First-principles data

crystal  space group  case  theory  V/N [A^3/atom]  experiment
orthorhombic Ni₃Sb₂  Ibam, No. 72  under biaxial strain of +1% in the (001) plane  HSE  16  -
orthorhombic B₂GeMn₂  Cmmm, No. 65  -  GGA-PBEsol  9  -
zircon-type gadolinium vanadate  -  under biaxial strain of +0.75% in the (100) plane  GGA-PBEsol  14  unstrained GdVO4 (I41/amd): volume 13.86 Å³/atom (293 K, diffraction)
monoclinic Rb₂Se₅Si₂  C2/c, No. 15  -  HSE  35  -
tetragonal RhRuZr₆  I4/mmm, No. 139  -  MS-PBEl  20  -
B2 GaRu  Pm-3m, No. 221  under biaxial strain of -1.5% in the (001) plane  r²SCAN  13  unstrained GaRu (Pm-3m): volume 13.64 Å³/atom (diffraction)
tetragonal Al₄Cu₅  I4/mmm, No. 139  under uniaxial strain of -3% in the [100] direction  MACE-MPA-0 (machine-learned potential)  13  -
monoclinic In₂N₈Sc₃Y₃  P2/m, No. 10  -  r²SCAN  13  -